Computed values

H4AsF (space group P63mc) was studied in PET-OMAD-S (machine-learned potential), where its V/N equals 25.5 Å³ per atom. ceria (CeO2) (space group Fm-3m) (+1% uniaxial strain along [110]) was studied in PBE+D3(BJ)+SOC, where its calculated minimum direct energy gap equals 1.823 eV. Experiment gives unstrained CeO2 (fluorite, Fm-3m) a smallest direct gap of 3.37 eV (powder, diffuse reflectance). Within r²SCAN, W3Cr5 intermetallic (space group Cmm2) is found to have an E_form of 0.31 eV/atom. Within GGA-PBEsol, Be3HgS2Se2 (space group R3m) is found to have an E_form of -0.65 eV/atom.